Formula	Symmetry	System	Theory	Remark	Result	experiment
CaY2ZrO6	R3, No. 146	-	LAK	-	computed direct band gap 5.391 eV	-
C10H6Se2	P-1, No. 2	+2% biaxial strain in the (001) plane, other dimensions held	HSEsol	-	computed direct band gap 3.230 eV	-
PbAg2GeO4	I222, No. 23	at 16 GPa	GGA-PBEsol	-	computed direct band gap 1.121 eV	-
C5FeS5	C2/c, No. 15	-	HSE12	-	computed direct band gap 3.177 eV; hole effective mass (harmonic mean over directions) 1.772 mₑ	-
Pb3HgTe4	P-43m	-	HSE	doubtful: the gap is so narrow that the bands may be crossed or inverted	computed direct band gap 1.328 eV	-
In3GaP3Sb	Amm2	-	HSE	-	computed direct band gap 0.838 eV; hole effective mass (harmonic mean over directions) 0.144 mₑ; Voigt–Reuss–Hill shear modulus 35.08 GPa; VRH-averaged elastic modulus E 89.12 GPa; ν_VRH 0.270; calculated Vickers hardness (empirical relation) 5.297 GPa	-
α-quartz germanium dioxide	-	-2% uniaxial strain along [0001]	HSE	-	computed direct band gap 5.647 eV	unstrained GeO2 (hexagonal, quartz type, P3121): band gap 6.6 eV
CdZn5Se4Te2	P31m	on the lattice of MgZn5Se4Te2	mTASK	-	computed direct band gap 2.472 eV	-
Ga6Al2Se5S3	P3m1, No. 156	at 1 GPa	GW (G0W0@r2SCAN)	-	computed direct band gap 2.740 eV	-
NbS2H	R3m, No. 160	-	HSE06+D3(BJ)	-	computed direct band gap 2.614 eV; hole effective mass (harmonic mean over directions) 1.054 mₑ; Voigt–Reuss–Hill shear modulus 50.71 GPa; VRH-averaged elastic modulus E 123.7 GPa; elastic modulus C11 271.6 GPa; elastic modulus C12 79.33 GPa	-
Se3Te2	Cc, No. 9	-	r2SCAN+D3(BJ)	-	computed direct band gap 1.105 eV	Te0.4Se0.6 (alloy, P3121): band gap 1.25 eV (film, transmittance and reflectance)
Y3Sc2In2N7	I4/mmm	-	LAK	-	computed direct band gap 0.957 eV	-
Cs4RbCuSb2	R-3m, No. 166	-	HSE	-	computed direct band gap 1.529 eV; hole effective mass (harmonic mean over directions) 0.964 mₑ	-
Hg3Zn5S7Se	P3m1	-	HSE	-	computed direct band gap 1.391 eV; hole effective mass (harmonic mean over directions) 0.486 mₑ	-
Sr3MoO6	P21/c, No. 14	+2% biaxial strain in the (100) plane, other dimensions held	r²SCAN	-	computed direct band gap 2.779 eV	-
CsTaAs2O8	C2/m	-	r²SCAN	-	computed direct band gap 3.618 eV	-
carbon ditelluride	Pbcn, No. 60	-1.6% biaxial strain in the (001) plane	rVV10	-	computed direct band gap 0.527 eV	-
Ca4TeSF4	Cmmm	-	B3PW91	-	computed direct band gap 4.036 eV; median energy of optical transitions 7.279 eV	-
CH4N2Se	P21212, No. 18	-	HSE06+D3	-	computed direct band gap 4.383 eV	-
Sc3InGaN5	Imm2, No. 44	-4.5% biaxial strain in the (001) plane	LDA	-	computed direct band gap 0.533 eV	-
MoOBrCl3	P1, No. 1	-	MVS	-	computed direct band gap 1.217 eV	-
magnesium metagermanate	P21/m, No. 11	-1.5% uniaxial strain along [010]	HSE06+D3	-	computed direct band gap 5.511 eV; hole effective mass (harmonic mean over directions) 2.864 mₑ; energy relative to the unstrained structure 2.762 meV atom⁻¹; σ (uniaxial, tension positive) -4.742 GPa	unstrained MgGeO3 (Pbca): optical gap 5.68 eV (polycrystal, 295 K, diffuse reflectance)
C4H4I2ZnN2	Imma, No. 74	at 6 GPa	TASK	-	computed direct band gap 1.605 eV	-
wadsleyite (magnesium orthosilicate)	-	at 5 GPa	r2SCANh	-	computed direct band gap 6.685 eV; median energy of optical transitions 14.80 eV	Mg2SiO4 (forsterite, Pnma) at ambient pressure: band gap 8.4 eV (single crystal)